First-principles data

At the PET-OMat-S (machine-learned potential) level, trigonal Rh2CuAl3 (P-3m1) shows an elastic constant C11 of 260.3 GPa, an elastic constant C12 of 128.3 GPa, an elastic constant C13 of 99.22 GPa, an elastic constant C33 of 285.1 GPa and an elastic constant C44 of 28.58 GPa.

At the PET-OMAD-S (machine-learned potential) level, monoclinic BaCdSn2Te4 (P2/m) shows a volume of 33.1 Å³ per atom.

According to PET-MAD-S 1.6 (machine-learned potential), tetragonal NaInTe2 (P-4m2) has a volume of 37.9 Å³ per atom. When NaInTe2 (I4/mcm) is measured, the volume is 31.53 Å³/atom (diffraction).

At the r2SCAN+D3(BJ) level, monoclinic Zr2TeSe3Cl4 (Cm) shows an energy of formation of -1.53 eV per atom.

According to GW (G0W0 from HSE06), monoclinic YInGe2O7 (C2) has a theoretical band gap of 5.71 eV.

According to RPA@r2SCAN, LiPS (P21/m) has an energy of formation of -0.80 eV per atom.

According to HSE06, rhombohedral ordered Ga0.5Al0.5BN2 (R3m) ((0001)-plane biaxial strain: +1%) has a theoretical band gap of 4.10 eV.

According to HSE06, cubic ZrNH (F-43m) has a lattice constant a of 4.986 Å, a density of 5.691 g/cm³ and a mean distance to the nearest neighbour of 2.159 Å.

At the r2SCAN level, LiCaRuGa3 (R3m) shows an energy of formation of -0.40 eV per atom.

At the HSEsol level, CrAs2 (C2/m) shows a volume of 14.3 Å³ per atom.

At the PBEsol level, tetragonal BeMg4Se5 (I-4) (cell parameters taken from BeCd4Se5) shows a static permittivity of 8.1.

At the GFN1-xTB (tight binding) level, Mo2WSe6 (Cm) (at 1.5 GPa) (remark: doubtful: it relaxed to a cell whose proportions differ from the given one's by over 8%; without LO-TO splitting) shows a top optical phonon of 304 cm⁻¹.

According to HSE06, hexagonal Cu3Ge (tricopper germanide) (P6_3/mmc) (remark: doubtful: it includes the strain energy of another functional's geometry) has an energy relative to the Pm-3m structure of -15.38 meV/atom.

According to r2SCAN+D3(BJ), triclinic AlPSSe3 (P1) has an energy of formation of -0.54 eV per atom.

According to PET-OMAD-S (machine-learned potential), TiAu2Ga (Fm-3m) has an elastic constant C11 of 135.7 GPa, an elastic constant C12 of 142.7 GPa and an elastic constant C44 of 45.28 GPa.

According to r2SCAN, SnZrSe4 (I-4) has an energy of formation of -0.78 eV per atom.

According to PET-OMat-S (machine-learned potential), Zr2GaC MAX phase has a shear modulus (Hill average) of 70.56 GPa, a Young's modulus (Hill average) of 174.1 GPa, an energy relative to the R3m structure of -16.01 meV/atom, a Poisson's ratio (Hill average) of 0.233, a longitudinal speed of sound in a polycrystal of 5.625 km/s and a transverse speed of sound in a polycrystal of 3.317 km/s.

At the MACE-MPA-0 (machine-learned potential) level, tetragonal Cu2NiSn (P4/mmm) shows a volume of 13.9 Å³ per atom. In the lab, Cu2NiSn (Fm-3m) shows a volume of 13.26 Å³/atom (diffraction).

At the HSE06 level, Pt2Mo-type MoNi2 ((001)-plane biaxial strain: -1.5%) shows a theoretical band gap of 0.00 eV.

According to PET-OMat-S (machine-learned potential), β1-Cu3Al has an energy of formation of -0.17 eV per atom. Experimentally, Cu3Al (phase not stated) has a formation enthalpy of -16.8 kcal/mol (298 K).

At the MACE-MPA-0 (machine-learned potential) level, ZrGaAl2 (I4/mmm) shows a lowest optical phonon at the zone centre (negative if imaginary) of 72.22 cm⁻¹.

At the PBEsol level, Rb2NaP (P63/mmc) shows a shear modulus (Hill average) of 9.70 GPa, a Young's modulus (Hill average) of 24.22 GPa, an elastic constant C11 of 33.00 GPa, an elastic constant C12 of 11.80 GPa and an elastic constant C13 of 9.98 GPa.

According to HSE06, cubic manganese hexafluorozirconate ((001)-plane biaxial strain: +0.5%) has a largest spin moment on one atom of 4.485 μB, an energy relative to the unstrained cell of 0.491 meV/atom and a mean in-plane stress, positive in tension of 0.880 GPa.

At the r2SCAN level, Mg3HgS4 (P-43m) (-0.75% uniaxial strain along [001]) shows a theoretical band gap of 2.38 eV.